First-principles data

Q: What does PBE give for Al2 Ga1 In1 Se6 (#146)?
A: The formation energy is -0.59 eV/atom.

Task: estimate the PBE+rVV10L result for Mo1 O5 W1 (#38).
Answer: density of states within about 0.2 eV of the Fermi level 0.323 states/eV per atom

Task: estimate the PBE result for As1 Cu1 Zn1 (#216) (biaxial ε∥ = -1%, (001) plane).
Answer: density of states within about 0.2 eV of the Fermi level 0.114 states/eV per atom, energy relative to the unstrained cell 0.878 meV/atom and mean in-plane stress, positive in tension -0.594 GPa

Q: What does PBE0@PBE give for As1 Ge2 Sb1 Te5 (#156) ((0001)-plane biaxial strain: +1%, cell clamped out of plane)?
A: The calculated band gap is 0.94 eV.

Task: estimate the PET-OMat-S (machine-learned potential) result for Ca1 Co2 Pb9 (#191).
Answer: shear modulus (Hill average) 8.75 GPa, Young's modulus (Hill average) 24.51 GPa, elastic constant C11 54.00 GPa, elastic constant C12 40.86 GPa, elastic constant C13 34.69 GPa and elastic constant C33 44.73 GPa

Q: What does PET-OMat-S (machine-learned potential) give for TaP (P-6m2)?
A: The formation energy is -0.92 eV/atom.

When Te1 Zn1 (F-43m) is measured, the bulk modulus is 51 GPa (cubic ZnS type, mean cation polyhedral modulus, equals crystal's by symmetry).
Q: What does PBE give for Te1 Zn1 (#216)?
A: The bulk modulus is 44 GPa.

Q: What does PBE give for Ge2 Ni3 Pt1 Si2 (#6) (biaxial ε∥ = -0.5%, (001) plane)?
A: The longest distance from Si to its first shell of neighbours is 2.777 Å and the strain normal to the (001) plane is 0.605 %.

Q: What does PET-OMat-S (machine-learned potential) give for TaNbMoC3 (Imm2)?
A: The volume is 11.1 Å³/atom.

When unstrained I4 Zr1 (phase not stated) is measured, the density is 4.793 g/cm³.
Task: estimate the rev-vdW-DF2 result for I4 Zr1 (#215) (biaxial ε∥ = -1%, (001) plane).
Answer: density 4.340 g/cm³, mean distance to the nearest neighbour 2.691 Å, shortest distance from Zr to its first shell of neighbours 2.691 Å, longest distance from Zr to its first shell of neighbours 2.691 Å and strain normal to the (001) plane 0.737 %

Q: What does r²SCAN give for Hf1 O8 Ti1 Zr2 (#21) (uniaxially strained by -2% along [100])?
A: The longest distance from Hf to its first shell of neighbours is 2.080 Å and the mean transverse strain is 0.838 %.

As measured, Co (cubic close-packed (fcc), nanocrystalline, Fm-3m) has an ordered moment of 1.8 μB (film, 21.6 nm, for Co, 300 K, SQUID magnetometry).
Q: What does WC give for Co (#225)?
A: The density of states within about 0.2 eV of the Fermi level is 1.197 states/eV per atom, the mean Fermi velocity is 3.694 10⁵ m/s, the spin polarisation near the Fermi level is -73.59 % and the largest spin moment on one atom is 1.722 μB.

Q: What does r²SCAN give for O4 Si1 Zr1 (#12)?
A: The calculated smallest direct gap is 4.885 eV.

Q: What does PBE give for NiAu (P4/mmm) (spins ferromagnetic)?
A: The largest spin moment on one atom is 0.339 μB.

As measured, CoF2 (P42/mnm) has a density of 4.46 g/cm³ (tetragonal) and a = 4.7, c = 3.18 Å (rutile).
Q: What does PBEsol give for rutile-type CoF2?
A: The density is 4.696 g/cm³ and the lattice constant a is 4.652 Å.

Q: What does PBEsol give for As1 Fe1 S1 Sb1 (#129)?
A: The calculated band gap is 0.00 eV.

Q: What does PBEsol give for Ba2 Hf3 O12 Zr2 (#148)?
A: The volume is 13.8 Å³/atom.

Q: What does PBE give for B1 AgCl (biaxial ε∥ = +0.8%, (111) plane)?
A: The energy relative to the unstrained cell is 0.223 meV/atom and the mean in-plane stress, positive in tension is 0.247 GPa.

Task: estimate the mBJ result for AlGa2P3 (I-4m2) (+2% biaxial strain in the (001) plane).
Answer: hole mass (harmonic mean over directions) 0.341 m_e

As measured, Hf1 Pb1 S3 (Pnma) has a volume of 23.40 Å³/atom (diffraction).
Q: What does PBE give for Hf1 Pb1 S3 (#221)?
A: The volume is 24.3 Å³/atom.

Task: estimate the Tersoff (force field) result for Ge1 Si3 (#160) (uniaxially strained by +1.2% along [0001]).
Answer: volume 20.8 Å³/atom

Q: What does r²SCAN give for C5 Hf1 Ta2 W2 (#44) (uniaxially strained by +2.4% along [010])?
A: The lattice constant a is 3.133 Å, the lattice constant b is 4.566 Å, the lattice constant c is 15.68 Å, the density is 14.34 g/cm³, the mean distance to the nearest neighbour is 2.202 Å and the shortest distance from W to its first shell of neighbours is 2.183 Å.

Task: estimate the PBEsol result for CoAgCuPd (P3m1) (+2.4% biaxial strain in the (0001) plane, other dimensions held) (remark: doubtful).
Answer: energy relative to the unstrained cell 14.95 meV/atom

Task: estimate the PBE+U result for Ba3CoO4F (I4/mcm).
Answer: lattice constant a 7.256 Å and lattice constant c 11.86 Å

Q: What does PBEsol give for a two-dimensional crystal of Ge1 Sb2 Se2 Te2 (uniaxial strain of +2.25% parallel to the shortest primitive vector, no Poisson relaxation) (remark: doubtful: the k-points may have missed a band edge, or a crossing of bands)?
A: The electron affinity is 5.16 eV.

Q: What does PBEsol give for LuYFe4 (F-43m)?
A: The formation energy is -0.13 eV/atom.

Task: estimate the rev-vdW-DF2 result for Cd1 Cl2 (#166).
Answer: lowest optical phonon at the zone centre (negative if imaginary) 127.8 cm⁻¹

Task: estimate the PBEsol result for BaCl2 (P-62m) (-1.5% uniaxial strain along [11-20], other dimensions held).
Answer: mean distance to the nearest neighbour 3.086 Å, shortest distance from Ba to its first shell of neighbours 2.989 Å and longest distance from Ba to its first shell of neighbours 3.324 Å

Task: estimate the HSE06@PBE result for Si3 Sn1 (#146).
Answer: calculated smallest direct gap 0.916 eV

Q: What does LDA give for Na3 P1 Se4 (#217) (fixed Na3SbSe4 cell) (remark: without LO-TO splitting)?
A: The highest zone-center phonon frequency is 398 cm-1.

Task: estimate the r²SCAN result for a sheet of CdSn3O4 (remark: doubtful).
Answer: ionization energy 5.39 eV

Q: What does Stillinger-Weber (force field) give for Cd1 Hg1 Se2 (#115) ((001)-plane biaxial strain: +1%, cell clamped out of plane) (remark: without LO-TO splitting)?
A: The highest zone-center phonon frequency is 240 cm-1.